r2SCAN meta-GGA run on ordered Mg2Sn0.5Ge0.5O4 in No. 216 finished: volumetric mass density = 4.630 g/cm^3, avg. NN distance rNN = 1.918 Å, a-axis length = 8.423 Å, average Sn-site bond length (4 nearest neighbors) = 1.947 Å
r2SCAN+rVV10 run on 1T-TaSe2 in No. 164 finished: theoretical bandgap energy = 0.00 eV [experiment: TaSe2 (P63/mmc): band gap 0 eV (a metal, no gap)]